DFT results

Hg7S4Se3 (R3m) by PET-MAD-S 1.6+D3(BJ) (machine-learned potential) => single-crystal elastic constant C44 10.15 GPa
PdNiSi2 (P2_1/m) by RPBE (remark: doubtful: it includes the strain energy of another functional's geometry) => formation enthalpy -0.44 eV atom⁻¹
SnTiS4 (P-3m1) by DFT-LDA => average volume per atom 19.7 Å³/atom
B2 nickel monoaluminide (Pm-3m), +1% biaxial strain in the (001) plane by MEAM (force field) => average volume per atom 12.0 Å³/atom [measured: unstrained NiAl (Pm-3m): volume = 11.96 Å³/atom (diffraction)]